Computed values

## NiFe in R-3m, no. 166, uniaxially strained by -2% along [11-20]
DFT-PBEsol results
V/N: 10.7 Å³/atom
experiment: unstrained NiFe (P4/mmm): volume = 11.49 Å³/atom (diffraction)

## Ga4InP3As2 in Cm, no. 8
GFN1-xTB (tight binding) results
lowest Γ-point phonon frequency excluding acoustic modes (imaginary reported as negative): 54.38 cm^-1

## MgNd in P4/mmm, no. 123, -2% isotropic strain within the (001) plane
DFT-PBEsol results
unit-cell edge length a: 3.752 Å
c-axis length: 4.094 Å
crystallographic density Dx: 4.856 g/cm³
nearest-neighbor distance averaged over all atoms: 3.351 Å
d_min(Mg–first shell): 3.351 Å
longest center-to-vertex distance in the Mg coordination polyhedron: 3.351 Å

## MnFe2Al in I4/mmm, +1.5% biaxial strain in the (100) plane, other dimensions held
DFT-PBE results
magnetic moment: 0.00 Bohr magnetons per atom
experiment: unstrained MnFe2Al (Fm-3m): saturation moment per atom = 0.3425 μB (2 K, spontaneous magnetization)

## CsCrP2Se7 in C2, no. 5, under uniaxial strain of +1% in the [100] direction, other dimensions fixed
DFT-PBE results
largest single-site spin moment (m_max): 2.848 Bohr magnetons
energy difference ΔE with respect to the unstrained lattice: 0.452 meV per atom
uniaxial stress σ (positive in tension): 0.477 GPa

## NbN in I4_1md, no. 109
SevenNet-0 (machine-learned potential) results
V/N: 11.1 Å³/atom
experiment: NbN (Fm-3m): volume = 10.52 Å³/atom (diffraction)

## Nb8Ni2SnSi in P422, no. 89, +2.25% isotropic strain within the (110) plane
DFT-PBEsol results
V/N: 16.9 Å³/atom

## CsGaOSe in Pmm2, no. 25, pressurized to 1.5 GPa
DFT (LDA) results
DOS near EF (about ±0.2 eV): 0.231 states/eV per atom
mean Fermi velocity ⟨vF⟩: 3.520 10⁵ m/s

## TiTaC2 in Pmmn, no. 59, under uniaxial strain of +2.4% in the [100] direction, other dimensions fixed
MACE-MPA-0 (machine-learned potential) results
remark: without LO-TO splitting
maximum zone-center phonon frequency (no LO-TO splitting): 648 cm^-1

## NbMo3N4 in C2/m, no. 12, -0.5% isotropic strain within the (010) plane
DFT-PBE results
DOS near EF (about ±0.4 eV): 0.447 states/eV per atom
energy difference ΔE with respect to the unstrained lattice: 1.103 meV per atom
mean in-plane stress (negative in compression): -3.429 GPa

## Hg2ZnSeTe2 in I-4m2, no. 119
SevenNet-l3i5 (machine-learned potential) results
V/N: 32.3 Å³/atom

## Ge2SnC3 in P3m1, no. 156
rev-vdW-DF2 results
ΔHf: 0.82 eV/atom

## FeNi2 in Cmcm, no. 63
EAM (force field) results
V/N: 10.5 Å³/atom

## AlTaO4 in C2/m, no. 12
DFT-PBE results
remark: doubtful
hole effective mass (harmonic mean over directions): 2.848 m_e

## PdNiSi2 in Pmc2_1, no. 26, at the lattice parameters of CoNiSi2
DFT-PBEsol results
DOS near EF (about ±0.2 eV): 0.256 states/eV per atom

## Hf5SnN6 in C2/m, no. 12, -1.2% isotropic strain within the (010) plane
MACE-MPA-0 (machine-learned potential) results
energy difference ΔE with respect to the unstrained lattice: 2.851 meV per atom
mean in-plane stress (negative in compression): -3.244 GPa